Crystal  Symmetry  Case  Method  Remark  Average volume per atom [Å3/atom]  experiment
HfWO₅  Pm, no. 6  +1.5% biaxial strain in the (100) plane  GGA-PBEsol  -  13.9  -
β-Si₃N₄  -  started as P63/m  MACE-MPA-0 (machine-learned potential)  -  10.6  volume 10.40 Å³/atom (295 K, diffraction)
Ni₄AlAs₃  P6̄m2, no. 187  -0.5% uniaxial strain along [0001]  PET-MAD-S 1.6 (machine-learned potential)  -  13.9  -
anti-K2NiF4-type Ca₄Sb₂O  -  -0.8% biaxial strain in the (001) plane  GGA-PBEsol  -  24.6  unstrained Ca4Sb2O (I4/mmm): volume 25.53 Å³/atom (diffraction)
ordered CsPbBr₂.₅I₀.₅  Cmmm, no. 65  -0.8% biaxial strain in the (010) plane  DFT-LDA  -  39.1  -
ordered Hf₀.₆Zr₀.₄N  R3̄m, no. 166  at 8 GPa  GGA-PBEsol  -  11.2  -
GaB₄P₅  Imm2, no. 44  at 0.5 GPa  GFN1-xTB (tight binding)  -  13.8  -
Cd5SeTe4  R3m  -  PET-OMat-S (machine-learned potential)  -  35.0  -
CdZnSnO4  Pmma  -  MACE-MPA-0 (machine-learned potential)  -  13.4  -
CaMgAsI  Pmm2, no. 25  -  GGA-PBEsol  -  35.8  -
InAuO  Cmme, no. 67  at 9 GPa  GGA-PBEsol  -  16.9  -
Mo₆PtAl  Pm3̄, no. 200  -1.5% uniaxial strain along [110]  EAM (force field)  -  16.1  -
ordered In₀.₅Ga₀.₅N  P3m1, no. 156  -1.2% biaxial strain in the (0001) plane  GGA-PBEsol  -  13.2  -
RuCoSi₂Sb₂  R3m, no. 160  +1% biaxial strain in the (0001) plane  GGA-PBEsol  -  17.2  -
TaRuCN  P4/mmm, no. 123  -  DFT-LDA  -  10.1  -
LaSbIn2O6  P-3m1  at 1.5 GPa  PET-OMAD-S (machine-learned potential)  -  15.1  -
Os2MgZn4Ga  R-3m  -  PET-OMAD-S (machine-learned potential)  -  14.0  -
Er5Co2Al2  Pbam  -  GGA-PBE  -  22.0  -
TaMoCo₄Ni₂  Amm2, no. 38  -  PET-OMat-S (machine-learned potential)  -  11.8  -
CSiO₄  F4̄3m, no. 216  -  MACE-MPA-0 (machine-learned potential)  -  13.5  -
CuV₂O₆  C2/m, no. 12  -  CHGNet 0.3.0 (machine-learned potential)  -  12.7  -
ordered Mg₀.₅Hg₀.₅Se  R3m, no. 160  +1% biaxial strain in the (10-10) plane  GGA-PBEsol  -  28.4  -
CdTe  -  at 2 GPa  DFT-LDA  -  31.9  CdTe (F-43m) at ambient pressure: volume 34.01 Å³/atom (diffraction)
ordered Ge₀.₇₅Si₀.₂₅O₂  C2/m, no. 12  -  CHGNet 0.3.0 (machine-learned potential)  -  9.3  -
antiperovskite Co₃SnC  Pm3̄m, no. 221  -  r²SCAN  doubtful  11.2  -
ordered Sn₀.₃₇₅Ge₀.₆₂₅  Pm, no. 6  at 2 GPa  r²SCAN  -  26.4  -
Ag2PdSn  F-43m  -  MACE-MPA-0 (machine-learned potential)  -  18.3  -
Ga₂AsBi  P4̄m2, no. 115  -2.25% biaxial strain in the (110) plane  AM05  -  27.0  -
ordered Ge₀.₅Si₅.₅C  R3m, no. 160  -2.4% biaxial strain in the (0001) plane  GGA-PBEsol  -  16.7  -
Ba₂ZrPbO₆  P4/mmm, no. 123  -  AM05  -  15.2  -
Nb₅Ni₄Cu₄  I4/m, no. 87  -  GGA-PBE  -  14.2  -
cubic perovskite PbTiO₃  -  -  GGA-PBE  -  12.6  PbTiO3 (P4mm): volume 12.67 Å³/atom (158 K, diffraction)